Comparing methods with experiment: volume

NiAs-type FeN
- calculated, r2SCAN meta-GGA: 8.67 Å³/atom
- experiment: 7.29 Å³/atom (diffraction)

dolomite-type SrSn(BO3)2
- calculated, HSE06 hybrid DFT: 11.92 Å³/atom
- calculated, r2SCAN meta-GGA: 11.92 Å³/atom
- calculated, DFT (PBE): 12.31 Å³/atom
- calculated, DFT (PBEsol): 11.92 Å³/atom
- calculated, SevenNet-l3i5 (machine-learned potential): 12.33 Å³/atom
- experiment: 11.82 Å³/atom (diffraction)

γ-Fe2SiO4
- calculated, r2SCAN meta-GGA: 9.77 Å³/atom
- calculated, HSE06 hybrid DFT: 9.96 Å³/atom
- calculated, DFT-LDA: 9.427 Å³/atom
- calculated, DFT (PBE): 10.04 Å³/atom
- calculated, DFT (PBEsol): 9.695 Å³/atom
- experiment: 9.98 Å³/atom (293 K, diffraction)
- experiment: 9.98 Å³/atom (296 K, diffraction)

EuCuSF (P4/nmm)
- calculated, HSE06 hybrid DFT: 16.89 Å³/atom
- calculated, DFT (PBEsol): 15.56 Å³/atom
- calculated, SevenNet-l3i5 (machine-learned potential): 16.63 Å³/atom
- calculated, HSE12s: 17 Å³/atom
- calculated, r2SCAN meta-GGA: 16.33 Å³/atom
- experiment: 16.85 Å³/atom (diffraction)

GeP3 (R-3m)
- calculated, DFT (PBE): 18.31 Å³/atom
- calculated, DFT (PBEsol): 17.05 Å³/atom
- calculated, PET-MAD-S 1.6 (machine-learned potential): 17.88 Å³/atom
- calculated, WC: 17.47 Å³/atom
- calculated, r2SCAN meta-GGA: 18.18 Å³/atom
- experiment: 17.81 Å³/atom (diffraction)

PbReO4Cl (Pmn21)
- calculated, r2SCAN+rVV10: 16.62 Å³/atom
- calculated, DFT (PBE): 19.89 Å³/atom
- calculated, r2SCAN meta-GGA: 17.42 Å³/atom
- calculated, HSE06+D3: 16.92 Å³/atom
- experiment: 17.10 Å³/atom (173 K, diffraction)

NiC6ON2H4Cl2 (P2/c)
- calculated, r2SCAN+rVV10: 11.4 Å³/atom
- experiment: 11.98 Å³/atom (293 K, diffraction)

Ba3Bi2TeO9 (P-3c1)
- calculated, PBE0: 16.43 Å³/atom
- calculated, DFT (PBEsol): 16.25 Å³/atom
- calculated, r2SCAN meta-GGA: 16.51 Å³/atom
- calculated, DFT (PBE): 16.98 Å³/atom
- calculated, HSE06 hybrid DFT: 16.42 Å³/atom
- experiment: 16.41 Å³/atom (diffraction)

ScIr3Si7 (R-3c)
- calculated, r2SCAN meta-GGA: 14.78 Å³/atom
- experiment: 14.70 Å³/atom (diffraction)

YbTi2Al20 (Fd-3m)
- calculated, r2SCAN meta-GGA: 16.75 Å³/atom
- experiment: 17.23 Å³/atom (298 K, diffraction)

MgH4C4O6 (C2/c)
- calculated, r2SCAN meta-GGA: 9.48 Å³/atom
- experiment: 9.47 Å³/atom (293 K, diffraction)

LiPtGa2 (Fm-3m)
- calculated, DFT (PBE): 14.79 Å³/atom
- calculated, SCAN: 13.71 Å³/atom
- calculated, DFT (PBEsol): 14.1 Å³/atom
- calculated, r2SCAN meta-GGA: 14.21 Å³/atom
- calculated, DFT-LDA: 13.67 Å³/atom
- experiment: 13.87 Å³/atom (diffraction)

Al2SiO5 (Pnnm)
- calculated, DFT (PBEsol): 10.77 Å³/atom
- calculated, SevenNet-0 (machine-learned potential): 11.03 Å³/atom
- calculated, DFT (PBE): 11.03 Å³/atom
- calculated, HSE06 hybrid DFT: 10.68 Å³/atom
- calculated, r2SCAN meta-GGA: 10.69 Å³/atom
- experiment: 10.70 Å³/atom (298 K, diffraction)
- experiment: 10.69 Å³/atom (diffraction)
- experiment: 10.71 Å³/atom (295 K, diffraction)

PbMn(SO4)2 (P43212)
- calculated, r2SCAN+U: 13.21 Å³/atom
- experiment: 13.06 Å³/atom (diffraction)

YIr2B2 (Fddd)
- calculated, r2SCAN+SOC: 14.53 Å³/atom
- calculated, HSE06 hybrid DFT: 14.42 Å³/atom
- calculated, DFT (PBE): 14.73 Å³/atom
- calculated, r2SCAN meta-GGA: 14.56 Å³/atom
- calculated, DFT (PBEsol): 14.34 Å³/atom
- experiment: 14.40 Å³/atom (diffraction)

C5H5NBrCl (P21/m)
- calculated, r2SCAN+rVV10: 12.05 Å³/atom
- calculated, r2SCAN+D4: 12.62 Å³/atom
- experiment: 13.26 Å³/atom (295 K, diffraction)
- experiment: 12.97 Å³/atom (295 K, diffraction)